| Crystal | Space group | Case | observed | Functional | Remark | Result |
|---|---|---|---|---|---|---|
| breakdown of CCHCCHC already adsorbed on ruthenium (0001) into CCHC* and CHC* | - | - | - | RPBE//rev-vdW-DF2 | - | activation energy (E_a) relative to the adsorbed reactant state 1.20 eV |
| bimolecular gas-phase exchange SnCl4 + BH3 → SnHCl3 + BH2Cl | - | - | - | CCSD(T)//ωB97X-D3(BJ) | not checked against measurements | heat of reaction ΔH at 298 K -26.5 kJ/mol |
| zinc-blende gallium phosphide | - | La-on-Ga substitution (La_Ga), neutral charge state | - | DFT-r2SCAN | rough, as an atom is too loosely held to be harmonic | La self-force constant (same in all directions) 9.7 eV/Å² |
| Ir 6-atom cluster on α-cristobalite SiO2(101) with 4.9 F per square nanometre | - | putative global minimum, unreacted with the surface | - | r²SCAN+rVV10 | this method missed its lab check; an atom lies within the surface; includes the cost of raising sunken adatoms to the surface; rests on an intact structure that is metastable against reacting with the surface | energy released per atom when isolated adatoms aggregate into the cluster (positive if exothermic) 3.25 eV |
| *CH3CH2OH + *O → *CH3CH2O + *OH on W(110) | - | - | - | harmonic transition-state theory on r²SCAN+rVV10//rev-vdW-DF2 | the same calculation in rev-vdW-DF2 missed its lab check on barriers | lg(k_rev/s⁻¹) at 300 °C, site-normalised, unit coverages 8.8 |
| zinc-blende SiGe | F-43m | interstitial F, an ordered alloy, charge +1, atom: Si with 1 F at 1.69 Å and 3 Ge at 2.37 Å, 1.7 Å from the defect | - | HSE06 ΔSCF on r²SCAN geometries | such values missed their lab check; metastable, as the same atoms form a lower defect; one k-point can split like atoms by about 0.3 eV; the frozen core may make Si's shifts 10 to 20% too large | binding-energy shift of the Si 2p photoemission peak from its position in the defect-free material 1.40 eV |
| the aqueous equilibrium [Cd(H2O)7]²⁺ + F⁻ ⇌ [CdF(H2O)5]⁺ + 2 H2O | - | - | - | PBE0-D3(BJ)/SMD//B3LYP-D4 with 12 explicit outer waters | the same calculation in ωB97M-V/SMD missed its lab check; the method's mean absolute error on like measurements is 2.2 log units | log10 of the association constant at 25 °C 3.6 |
| splitting of chemisorbed SiBrI2 into adsorbed SiI2 and a bromine adatom on Si-terminated Mo3Si(110) | - | - | - | rev-vdW-DF2 | - | Br-Si bond length in the transition state (breaking bond) 3.21 Å; magnitude of the imaginary vibrational wavenumber at the saddle point, slab kept rigid 82 1/cm; net Bader charge of the adsorbate at the transition state -0.53 e; ZPE difference between transition state and initial state -0.01 eV |
| ZnBaSi | No. 194 | - | a = 4.387, c = 9.683 Å (diffraction) | DFT-r2SCAN | - | length of lattice vector a 4.353 Å; c lattice constant 9.833 Å |
| ordered Hf0.5Zr0.5O2 | No. 7 | H in an interstitial position paired with H in an interstitial position (H_i–H_i), polar orthorhombic phase, Hf and Zr in alternate (001) planes, charge 0, atom: Zr with 7 O at 2.07 to 2.37 Å and 2 H at 2.08 to 2.30 Å, 2.1 Å from the defect | - | DFT-r2SCAN | - | Zr Bader charge q (ground state) 2.65 e; Bader charge difference Δq of Zr (defective minus pristine crystal) -0.02 e |
| Si–O scission by HF2⁻(aq) at the SiF2-O linkage of the ring cluster SiF2O(SiH2O) representing strained SiO2 | - | 3 additional explicit water molecules, 1 M etchant, associative mechanism | - | ωB97M-V/C-PCM//B3LYP-D4 | this method missed its lab check | Gibbs free energy of association of the separated reactants into the reactant complex at 25 °C 33.9 kJ/mol; relative free energy ΔG of the adduct IM1 at 25 °C (separated reactants taken as zero) -30.8 kJ/mol; free energy of the second transition state (2 hydrogen transfers) with respect to the isolated reactants at 25 °C -26.4 kJ/mol; G(INT2, adduct) − G(separated reactants) at 25 °C -52.4 kJ/mol; Gibbs energy of the third transition state relative to the separated reactants (Si-F forms, Si-O breaks and 4 H transfers, 25 °C) -10.3 kJ/mol; G(product complex) − G(separated reactants) at 25 °C -142.6 kJ/mol |
| bare Co(0001) surface | - | ordered monolayer of the phosphonic acid C4H11O3P (R-PO(OH)2 → RPO3* + H2, R = butyl), 4.76 × 10¹⁴ molecules/cm², 1 per cell | - | rev-vdW-DF2 | not checked against measurements | per-molecule reaction energy ΔE_r (from the uncoated surface and gaseous reactant, ΔE_r < 0 favorable) -1.69 eV; areal reaction energy ΔE/A (uncoated surface and gas as reference, ΔE < 0 favorable) -8.1 eV/nm²; bare-surface work function Φ_0 5.22 eV |
| gaseous Mo(O)MeCl | - | name: chloro(methyl)oxomolybdenum | - | ωB97X-D3(BJ) | - | Hirshfeld spin population on the methyl ligand 0.07; unpaired spin population on chlorine from Hirshfeld analysis 0.07 |
| Σ67 (337)[1-10] symmetric tilt grain boundary in rock-salt TiN | - | - | - | r²SCAN + Landauer transport | this method missed its lab check on pure metals' clean boundaries | resistance–area product (RA) 1.68 fΩ m²; 1 − T̄ (T̄ = mean electron transmission probability) 68.0 %; area-normalised Landauer conductance, G/A 0.4051 ×10¹⁵ S/m² |
| gaseous GeF3Cl | - | name: chlorotrifluorogermane | - | ωB97M-V//ωB97X-D3(BJ) | - | chlorine 3p content of the orbital vacated by vertical electron removal 92 %; fluorine 2p content of the orbital vacated by vertical electron removal 5 %; r.m.s. radius of the orbital that loses an electron on vertical ionisation 1.3 Å |
| Cl–H bond scission in adsorbed HCl on Rh(111) with a Cl precoverage of 4.0 × 10^14 cm⁻² | - | in-plane cell area 1.01 nm² | - | harmonic transition-state theory on optB88-vdW//rev-vdW-DF2 | the same calculation in rev-vdW-DF2 missed its lab check on clean surfaces' barriers; the saddle is mainly another motion than the bond's breaking | lg(k_rev/s⁻¹) at 300 °C, site-normalised, unit coverages 5.8 |
| reaction of H3PO4 with NbO(OH)2–ONbO(OH)2 (model compound for Nb2O5) that cleaves the Nb–O linkage in aqueous solution | - | 3 extra explicit H2O, [etchant] = 1 M, incoming ligand coordinates to the metal first | - | ωB97M-V/SMD//B3LYP-D4 | this method missed its lab check; the change with temperature is unreliable; rough, as its top isn't a saddle; the metal has fewer neighbors than in many solids, so may react far more easily than its film; the metal may hold too few waters; ωB97M-V's barriers on metals are below measured ones; forms with a further bridge, which can be much lower, were left out | Gibbs free energy of activation ΔG‡ at 80 °C for the greatest climb from the reactants or any previously reached minimum 42.5 kJ/mol; decadic logarithm of the Eyring–Polanyi rate per bond in s⁻¹ at 80 °C with etchant at 1 mol dm⁻³ 6.6; Gibbs free energy of activation ΔG‡ at 160 °C for the greatest climb from the reactants or any previously reached minimum 45.8 kJ/mol; decadic logarithm of the Eyring–Polanyi rate per bond in s⁻¹ at 160 °C with etchant at 1 mol dm⁻³ 7.4 |
| initially bare CoSi2(111), ending in a Si-Co-Si trilayer, after adsorbing 16.4 H per nm² | - | surface area of 1.10 nm² per cell | - | r²SCAN+rVV10 | from a provisional projection | mean ICOHP of the intact Si–Co back bonds before modification, for surface Si bonded to 1 H of the added atoms -2.43 eV; mean ICOHP of remaining silicon–cobalt back bonds after the modification at surface Si attached to 1 added H -2.05 eV |
| amorphous Ta2O5 with 4.7 OH per nm² | - | reaction O-H* + Ru(EtCp)2 → O-Ru(EtCp)* + EtCpH (Ru(EtCp)2 = bis(ethylcyclopentadienyl)ruthenium) at a full inhibitor layer of butanethiol (bound by BuSH + OH* → C4H9S* + H2O; 3.1 per nm²), 1.27 nm² cell, gas at 10 Pa | - | transition-state theory on r²SCAN+rVV10 | not checked against measurements; from a constrained structure, not a true saddle; one patch of a glass that a learned potential made; the slab has a lower form; with estimated vibrations | Arrhenius activation energy for reaction from the adsorbed state (250 °C) 1.49 eV; log10(ν / s⁻¹) of the reaction out of the adsorbed state at 250 °C 12.0; log10[k(250 °C)/s⁻¹] for the adsorbed precursor state reacting -2.3; log10 of the backward rate constant (s⁻¹) at 250 °C 13.0; log10 of the reactive sticking probability at 250 °C -13.5 |
| adsorbed CN on the Al/Co-terminated (110) surface of CoAl | - | in-plane cell area 0.91 nm² | - | RPBE//rev-vdW-DF2 | not checked against measurements; may be far too high, as forms that rebuild the surface were set aside | integral formation energy per adsorbate at 12.1 nm⁻² coverage, vs. CH4(g), NH3(g) and H2(g) 3.67 eV |
| RuAl(110) (clean surface) | - | Cl atom (bonded to Al, and to Ru of the surface; one of 2 alike) of intact adsorbed AlMeCl2, adsorbed at an areal density of 1.00/nm² | - | r²SCAN on r²SCAN+rVV10 geometries | at best metastable, as a reacted form is lower | ground-state q_Bader(Cl) -0.73 e; Bader charge of Cl with the core hole (hole charge included) -0.10 e; increase in the adsorbate's Bader electron population with the core hole (an overestimate of the charge transfer) 0.51 |
| amorphous In-Ga-Zn oxide (In:Ga:Zn = 4:2:3) | - | Zn atom (bonded to 4 O at 1.92 to 2.06 Å), defect-free, quenched sample 5 | - | DFT-r2SCAN | such values missed their lab check; a learned potential made the glass | QCC C_Q for Zn-67 20.8 MHz; asymmetry parameter of the nuclear quadrupole interaction 0.75 |
| gaseous GeMe(NH2) | - | name: amido(methyl)germanium | - | binary-encounter-Bethe (BEB) theory on Hartree-Fock orbitals with an ωB97M-V threshold | not checked against measurements | total electron ionization (EI) cross-section maximum 9.34 Å²; energy of the electron-impact ionisation cross-section maximum 66 eV |
| polar orthorhombic (Pca21) ZrO2 with Y on 6.25% of the cation sites and Ta on 6.25% of the cation sites | - | (001)-oriented film, ε = 0% (biaxial), one Zr28Y2Ta2O64 special quasirandom structure, monodomain, x1 along the long cell axis, x3 along P referenced to fluorite | - | r²SCAN+rVV10 | not checked against measurements | elastic constant C44 86 GPa; elastic constant C55 87 GPa; elastic constant C66 123 GPa |
| O vacancy with 2 N in place of 2 O beside it near the interface of amorphous HfO2 on amorphous In2O3 | - | d_int = 5.4 Å (in a-HfO2, from interface #1) | - | HISS | one site in one model; a nearby site is lower; a lower state of another sort isn't counted; a lower structure may be missing; the defect moves or rebonds away from this site; includes a wider rearrangement of the stack; an unsure charge correction; not checked against measurements | passivation reaction energy (exothermic negative), chemical potentials from N2 and O2 molecules, Fermi level at midgap of amorphous In2O3 4.51 eV |
| prereaction complex for the insertion SiHCl3(g) + SiH2(g) → SiH2ClSiHCl2(g) | - | singlet spin state | - | r²SCAN-D4//ωB97X-D3(BJ) | not checked against measurements | enthalpy minus the summed enthalpies of the isolated reactants, all at 298 K -37.6 kJ/mol |
| (0001) LaF3 | - | top La atom (originally bonded to 9 F) carrying 1 N2H4, surface area of 1.33 nm² per cell | - | r²SCAN+rVV10 | - | atoms-in-molecules (AIM) Bader charge of La 2.37 e; total ligand charge by Bader partitioning 0.07 e; displacement of the La atom away from the surface 0.05 Å; smallest bond length linking the lanthanum atom to the surface 2.41 Å; remaining back-bond count of the La atom to the surface 9 |
| bare bixbyite In2O3(111) | - | reaction In* + 2 Zn(CH3)2(g) → [2 Zn in In's place, with 1 CH3 adsorbed]* + In(CH3)3(g) at a top In atom (originally bonded to 5 O), 1.78 nm² cell | - | r²SCAN+rVV10 | not checked against measurements; a state may be metastable | ΔE of the conversion reaction -0.44 eV |
| gas-phase ion-pair formation e⁻ + HN3 → N2H⁻ (as loosely held pieces) + N⁺ + e⁻ | - | parent molecule: hydrazoic acid | - | B2GP-PLYP-D3(BJ)//ωB97X-D3(BJ) | not checked against measurements | thermochemical threshold at 0 K 17.99 eV |
| the gas-phase ligand exchange WCl6 + SiH2Cl2 → WHCl5 + SiHCl3 | - | - | - | ωB97X-D3(BJ) | - | activation entropy at 298 K and 1 bar relative to the separated reactants on the singlet surface -169.5 J/(mol K); zero-point vibrational energy contribution to the enthalpy of activation from separated reactants along the singlet path 5.8 kJ/mol |
| I-covered Pt(111) at a coverage of 7.5 I atoms/nm², starting from the clean surface | - | removal of one surface atom as PtI(g), surface area of 0.80 nm² per cell | - | RPBE//r²SCAN+rVV10 | not checked against measurements; a rebuilt layer, which a real surface needn't reach; an upper bound | lowest-energy removal cost among the sites examined, any ligands taken off the surface 3.44 eV |
| organosilicate glass (SiCOH) with CH3/Si = 2/3 (Si27C18O45H54 model) | - | reaction Si-O + HF → Si-F + H-O of one molecule with one Si-O bond, single site chosen for a low-energy transition state: bond length 1.63 Å, Si under attack with 3 O and 1 C neighbors, departing O with 2 Si neighbors and a bond angle of 134° | - | r²SCAN+rVV10 | the glass is a bond-switching model; the highest of 2 saddles | computed transition-state band gap at Γ 6.10 eV |